formula & space group & case & measured & method & result \\
\hline
CsH2Rb & R-3m, rhombohedral & - & - & r²SCAN+rVV10 & calculated VBM–CBM gap 2.74 eV \\
Fe8La2Ni9 & R-3m, rhombohedral & - & - & r²SCAN & density 7.99 g/cc; atomisation energy per atom 4.64 eV per atom; DOS(E_F) 0.629 per eV per atom \\
CaF5NaV & C2/m, monoclinic & - & - & r²SCAN & calculated VBM–CBM gap 2.07 eV \\
CaFe3Ti4O12 & Im-3 & - & - & GGA-PBE & atomic volume 10.6 A^3/atom \\
CeIrSi & Pnma & - & - & r²SCAN & enthalpy of formation -1.02 eV per atom \\
MnIr3Si2 & P21/m & - & - & r²SCAN & density 13.84 g/cc; E_hull (compound itself excluded from the hull) 47 meV atom⁻¹; atomisation energy per atom 6.27 eV per atom; DOS(E_F) 0.41 per eV per atom \\
NiRe2O8 & C2/m & - & - & PBEsol+DMFT at 600 K & proportion of states on the magnetic ions at that gap's poorer edge 1 % \\
CN2Sr & I4/mcm, tetragonal & - & - & r²SCAN & density 3.80 g/cc; E_hull (compound itself excluded from the hull) 30 meV atom⁻¹; atomisation energy per atom 5.70 eV per atom \\
HK3O5Te & P1, triclinic & - & - & HSE & calculated lowest direct bandgap 4.61 eV \\
GdHO & R-3m, rhombohedral & - & - & r²SCAN & calculated VBM–CBM gap 3.12 eV \\
CuPt-ordered AlInP2 & - & - & - & r²SCAN & enthalpy of formation -0.53 eV per atom \\
HfIrZr & Fmmm, orthorhombic & - & - & r²SCAN & density 12.72 g/cc; E_hull (compound itself excluded from the hull) 66 meV atom⁻¹; atomisation energy per atom 7.14 eV per atom; DOS(E_F) 0.79 per eV per atom \\
As2BaBe2 & P-3m1, trigonal & - & - & r²SCAN & enthalpy of formation -0.67 eV per atom \\
AsNa3S3 & R3c, rhombohedral & - & - & HSE & calculated VBM–CBM gap 3.06 eV \\
K2NiF4-type La2NiO4 & - & transition: Néel & La2NiO4 (orthorhombic Bmab, Cmce): Néel temperature 327 K (oxygen excess near zero, sample dependent) & r²SCAN fit to orders, Monte Carlo & T_N (fit to magnetic configurations) 264 K \\
Ir3La4 & I-43d, cubic & - & - & GGA-PBE & density 10.28 g/cc; E_hull (compound itself excluded from the hull) -5 meV atom⁻¹; atomisation energy per atom 6.24 eV per atom; DOS(E_F) 0.66 per eV per atom \\
AlCaLuO4 & Aem2, orthorhombic & - & - & r²SCAN & atomic volume 11.0 A^3/atom \\
B2Ta3 & P4/mbm, tetragonal & - & - & GGA-PBE & enthalpy of formation -0.68 eV per atom \\
Al2BiO6Rb & P312, trigonal & - & - & r²SCAN+rVV10 & density 4.71 g/cc; atomisation energy per atom 5.04 eV per atom \\
NaOH & P4/nmm & - & - & r²SCAN+rVV10 & net magnetization 0.00 μ_B/atom \\
F4MnZn & Pnc2, orthorhombic & - & - & r²SCAN+U & density 4.49 g/cc \\
BiCaNa & F-43m, cubic & - & - & HSEsol & calculated lowest direct bandgap 1.60 eV; density 4.40 g/cc \\
As3BHf5 & P63/mcm, hexagonal & - & - & r²SCAN+rVV10 & density 12.45 g/cc; E_hull (compound itself excluded from the hull) 70 meV atom⁻¹; atomisation energy per atom 6.42 eV per atom; DOS(E_F) 0.29 per eV per atom \\
Ag4O4Si & P42/n, tetragonal & - & - & r²SCAN & density 6.65 g/cc; E_hull (compound itself excluded from the hull) -9 meV atom⁻¹; atomisation energy per atom 4.17 eV per atom \\
VOs2 & Pnma & - & - & r²SCAN & calculated VBM–CBM gap 0.00 eV \\
AsNaNiO4 & R-3, rhombohedral & - & - & r²SCAN+U & density 3.91 g/cc; E_hull (compound itself excluded from the hull) -9 meV atom⁻¹ \\
BaBeSi & P63/mmc & - & - & r²SCAN & atomic volume 24.4 A^3/atom \\
Cs2S2 & P-62m & - & - & HSE & calculated VBM–CBM gap 2.60 eV \\
La2O5V & I4mm, tetragonal & - & - & r²SCAN & maximum local magnetic moment 0.68 μB; saturation magnetisation μ_0M_s 0.00 T; energetic preference for ferromagnetism over the lowest-lying alternative ordering -41 meV per magnetic atom \\
B2LaO6Sc & R-3c, rhombohedral & - & - & r²SCAN & optical dielectric constant 3.47; lowest zone-center optical phonon frequency 60 cm-1; max. Gamma-point phonon frequency (incl. LO/TO splitting) 1374 cm-1 \\
Te3Zr & P21/m, monoclinic & - & density 6970 kg/m³ & vdW-DF-cx & density 6.94 g/cc; E_hull (compound itself excluded from the hull) -33 meV atom⁻¹; DOS(E_F) 0.31 per eV per atom \\
YZn2 & Imma, orthorhombic & - & formation enthalpy -143.8 kJ/mol (powder, 298 K, zinc vapour pressure by dew point) & the RPA on formation and cohesion (on PBEsol's orbitals) & E_f (RPA) -0.44 eV per atom; cohesive energy E_coh from ACFDT-RPA 2.50 eV per atom \\